DFT results

When CoAg in P-6m2 is calculated with PBEsol, the a is 2.664 Å, the c lattice constant is 4.475 Å, the calculated density is 10.07 g/cm³, the mean nearest-neighbor separation is 2.664 Å, the minimum first-shell distance around Co is 2.664 Å and the longest Co bond length in the first coordination shell is 2.715 Å. When LaRhGe3 in I4mm (-1.5% biaxial strain in the (110) plane) is calculated with PBEsol, the calculated band gap is 0.00 eV. Measurements on unstrained LaRhGe3 (I4mm) find a band gap of 0 eV (a metal, no gap). When Hg3S2Se in I-4m2 is calculated with LDA (remark: without LO-TO splitting), the highest-frequency Γ mode without LO–TO splitting is 267 cm-1. We ran r2SCAN on Li<sub>5</sub>Ni<sub>3</sub>As<sub>4</sub>O<sub>16</sub> in Pm and found that its magnetic moment per atom is 0.18 Bohr magnetons per atom. When InSb in Pmmn (+0.5% biaxial strain in the (100) plane) is calculated with revPBE+D3(BJ), the mean atomic volume is 27.5 Å3/atom. Measurements on unstrained InSb (F-43m) find a volume of 34.12 Å³/atom (diffraction). When KLiH2O2 in Pm is calculated with SevenNet-l3i5 (machine-learned potential), the mean atomic volume is 13.3 Å3/atom. We ran rigid-ion Morse (force field) on tetragonal BaTiO3 in P4mm (+2% uniaxial strain along [100]) (remark: doubtful) and found that its mean atomic volume is 12.9 Å3/atom. Experimentally, unstrained BaTiO3 (P4mm) has a volume of 12.86 Å³/atom (diffraction). When HfNi<sub>2</sub>Si<sub>2</sub> in I4/mmm ((001)-plane biaxial strain: -1.2%) is calculated with PET-OMAD-S (machine-learned potential), the total energy per atom referenced to zero strain is 2.342 meV atom⁻¹ and the avg. in-plane stress (+ = tension) is -2.147 GPa.